- Li2PdAl in F-43m: r2SCAN+SOC volume 13.9 A^3/atom [lab value: volume = 13.72 Å³/atom (diffraction)]
- CuAlSSe in I212121: PBEsol volume 19.6 A^3/atom
- Ga4Sb2SnTe in I-42m, under an applied pressure of 2 GPa: PET-OMat-S (machine-learned potential) volume 29.3 A^3/atom
- Br4CdLi2 in P-42m: r2SCAN+D3(BJ)-ATM volume 28.2 A^3/atom
- rock-salt MgSe in Fm-3m, -2% (001) biaxial strain: PBEsol volume 19.6 A^3/atom
- InAlPSb in Cm: PET-OMAD-S (machine-learned potential) volume 26.9 A^3/atom
- Sc4Bi2AsTe in Cmmm: PET-MAD-S 1.6 (machine-learned potential) volume 25.2 A^3/atom
- AuCdNiSr in R3m, +3% (11-20) biaxial strain: SevenNet-l3i5 (machine-learned potential) volume 24.8 A^3/atom
- OScZr3 in Pm-3m: OFR2 volume 18.5 A^3/atom
- AgHf2Mo in P4/mmm: HSE06 volume 19.2 A^3/atom
- KS2Sc in P-3m1: r²SCAN volume 23.3 A^3/atom [lab value: KS2Sc (R-3m): volume = 22.76 Å³/atom (292 K, diffraction)]
- AgIn2Ti2Zr in I4/mmm: PET-OMat-S (machine-learned potential) volume 19.6 A^3/atom
- SnHg2Se2Te in Imm2: PBEsol volume 27.9 A^3/atom
- S3Te4Zn7 in Imm2: Stillinger-Weber (force field) volume 24.7 A^3/atom
- AuCaGeZn2 in I4mm: HSE12s volume 19.8 A^3/atom
- LuO4W in P2/c, +0.8% (010) biaxial strain: HSE06 volume 11.9 A^3/atom
- Y2Ni2Al in Immm: HSE06 volume 18.7 A^3/atom
- CaIn2Pt4Y in P-6m2: BLYP volume 21.9 A^3/atom
- Ca4SnP in P4/mmm: MS1 volume 31.6 A^3/atom
- ClFeO6Rb in P312: LDA+U volume 12.9 A^3/atom
- K2O2Zn in I4/mmm: PBEsol volume 19.8 A^3/atom
- BeCd3S3Se in P3m1, under an applied pressure of 1 GPa: CHGNet 0.3.0 (machine-learned potential) volume 23.1 A^3/atom
- ordered Ga0.8Al0.2As0.6Sb0.4 in R3m: MS1 volume 25.5 A^3/atom
- SrAl2Ge2O8 in P-3: rigid-ion Morse (force field) volume 14.4 A^3/atom